First-principles data

Compound  Symmetry  Case  measured  Method  Remark  Result
AuCu3Li4  P4/mmm  -  -  r2SCAN  without LO-TO splitting  ω_max(Γ) 467 cm⁻¹
Li2AgPSeS3  Cm  -  -  PBEsol  -  computed energy gap 1.75 eV
Ba2CoIn  R3m  -  -  PBEsol  -  average DOS within approximately ±0.2 eV of the Fermi level 1.191 states/eV per atom; average Fermi velocity 2.105 10⁵ m/s; elastic constant C11 26.63 GPa; elastic constant C12 35.72 GPa; elastic constant C13 6.58 GPa; elastic constant C33 16.28 GPa
Pb₃Si₅  Cm  -  -  LDA  -  compression modulus 63 GPa
Rb₂AuCl  Cmcm  +2.4% strain along [010], no Poisson relaxation  -  HSE06  -  mean NN distance 3.248 Å; shortest Au–neighbor distance in the first coordination shell 3.005 Å; longest center-to-vertex distance in the Au coordination polyhedron 3.005 Å
BN  Fmm2  -  BN (phase not stated): formation enthalpy -251 kJ/mol (298 K, fluorine bomb calorimetry)  r2SCAN+rVV10  -  E_f -1.41 eV per atom
CdSnPAs  I2₁2₁2₁  -  -  HSE06  -  computed lowest direct bandgap 0.733 eV; hole effective mass (harmonic mean over directions) 0.126 m_e
HfO2  P42/nmc  -  HfO2 (P21/c): volume 11.53 Å³/atom (diffraction)  BEEF-vdW  -  volume per atom 11.4 Å³/atom